{"formula": "AlB4Cr3", "sg": "Pmmm", "xc": "SevenNet-l3i5 (machine-learned potential)", "mean atomic volume [Å³/atom]": 9, "measured": "volume 8.83 Å³/atom (diffraction)"}
{"formula": "ordered InSb0.25As0.75", "sg": "Pmm2", "xc": "GFN1-xTB (tight binding)", "mean atomic volume [Å³/atom]": 30}
{"formula": "Ag3Co3Fe2", "sg": "P4mm", "case": "+2.4% uniaxial strain along [100]", "xc": "SevenNet-0 (machine-learned potential)", "mean atomic volume [Å³/atom]": 14}
{"formula": "Ge3Ta5", "sg": "I4/mcm", "case": "+0.75% biaxial strain in the (001) plane", "xc": "PET-OMat-S (machine-learned potential)", "mean atomic volume [Å³/atom]": 17}
{"formula": "SbW", "sg": "P63/mmc", "xc": "MACE-MPA-0 (machine-learned potential)", "mean atomic volume [Å³/atom]": 22}
{"formula": "HfO4Si", "sg": "P2", "case": "-1.5% uniaxial strain along [010]", "xc": "PET-OMAD-S (machine-learned potential)", "mean atomic volume [Å³/atom]": 18, "measured": "unstrained HfO4Si (I41/amd): volume 10.73 Å³/atom (diffraction)"}
{"formula": "AgAl", "sg": "P-6m2", "case": "+1% biaxial strain in the (0001) plane", "xc": "TPSS", "mean atomic volume [Å³/atom]": 17, "measured": "unstrained AgAl (R-3m): volume 17.18 Å³/atom (diffraction)"}
{"formula": "Al2KO6Ta", "sg": "P4mm", "xc": "MACE-MPA-0 (machine-learned potential)", "mean atomic volume [Å³/atom]": 12}